compound & space group & system & method & remark & result & measured \\
\hline
W3MoS8 & Pmm2 & -1.5% biaxial strain in the (010) plane, other dimensions held & HSE06@PBE & - & calculated band gap 1.32 eV & Mo0.25W0.75S2 (alloy, P63/mmc): band gap 2.27 eV (1 layer, 300 K, scanning tunnelling spectroscopy) \\
Al₃In₄N₈Y & Cm & - & PET-MAD-S 1.6 (machine-learned potential) & without LO-TO splitting & highest zone-center phonon frequency 740 cm-1 & - \\
SnSi3O8 & Immm & - & rigid-ion Morse (force field) & without LO-TO splitting & highest zone-center phonon frequency 1051 cm-1 & - \\
cobalt (Co) & Fm3̄m & - & SevenNet-0 (machine-learned potential) & - & shear modulus (Hill average) 56.42 GPa; Young's modulus (Hill average) 146.7 GPa; elastic constant C11 168.6 GPa; elastic constant C12 99.51 GPa; elastic constant C44 78.39 GPa; Poisson's ratio (Hill average) 0.300 & Young's modulus 199.7 GPa (β (fcc), 298 K), C11 225 GPa (298 K), C12 160 GPa (298 K), C44 92 GPa (298 K), Poisson's ratio 0.337 (β (fcc), 298 K); Co (P63/mmc): shear modulus 79 GPa \\